When VMo3 (Fm-3m) is calculated with DFT-HSE06, the atomic volume is 15 Å^3/atom.
When IrO2 (P42/mnm) is measured, the volume is 10.68 Å³/atom (diffraction). We ran DFT-r2SCAN on IrO2 (Pa-3) and found that its atomic volume is 10 Å^3/atom.
When Zr4LiAg (P4/mmm) is calculated with DFT-HSE06, the atomic volume is 22 Å^3/atom.
We ran DFT-r2SCAN on ZrZn5 (Cmmm) and found that its atomic volume is 16 Å^3/atom.
When Cd3ZnSe2Te2 (P3m1) is calculated with DFT-PBEsol, the atomic volume is 30 Å^3/atom.
When Hf4PdAl (I422) is calculated with rVV10, the atomic volume is 20 Å^3/atom.
We ran DFT-r2SCAN on Zr2TiPt (P4/mmm) and found that its atomic volume is 19 Å^3/atom.
We ran PET-MAD-S 1.6 (machine-learned potential) on TiTaNbIr (F-43m) (-1.5% biaxial strain in the (001) plane) and found that its atomic volume is 16 Å^3/atom.